Simulation summary

According to rev-vdW-DF2, orthorhombic SiS₂ (Ibam, no. 72) has a volume of 24.2 Å³ per atom. As measured, it has a volume of 24.65 Å³/atom (diffraction).
At the BEEF-vdW level, Bi2 O6 Sr1 (P3̄1m, no. 162) shows a volume of 16.9 Å³ per atom. In the lab, it shows a volume of 15.77 Å³/atom (diffraction).
At the B3LYP level, Cs2 Ge3 Mg1 Se8 (P2₁2₁2₁, no. 19) (remark: it relaxed far from the starting structure) shows a computed least direct gap of 2.89 eV. In experiments on it, the band gap is 2.04 eV (orthorhombic).
According to RPA, Ho1 Rh2 (Fd3̄m, no. 227) (on the r2SCAN structure) has a formation energy of -0.75 eV per atom.
At the DFT (r2SCAN) level, B4 Tb1 (P4/mbm, no. 127) shows an isotropic shear modulus of 154 GPa, an isotropic Young's modulus of 362 GPa, an isotropic Poisson's ratio of 0.177, an elastic constant C11 of 466 GPa, an elastic constant C12 of 75.7 GPa and an elastic constant C13 of 34.6 GPa.
At the LAK level, ordered GaSn₀.₅Ge₀.₅S₃ (Fdd2, no. 43) shows a volume of 25.3 Å³ per atom. Measurements on it find a volume of 23.79 Å³/atom (298 K, diffraction).
According to r²SCAN, corrected for spin-orbit coupling, Ag5SbS4 (Cmc21) has a computed least direct gap of 1.00 eV. Experimentally, it has a band gap of 1.6 eV (stephanite).
At the vdW-DF3-opt2 level, chalcopyrite CdSnP₂ (I4̄2d, no. 122) shows a formation energy of -0.09 eV per atom. In experiments on it, the formation enthalpy is -89.8 kJ/mol, or -0.233 eV/atom.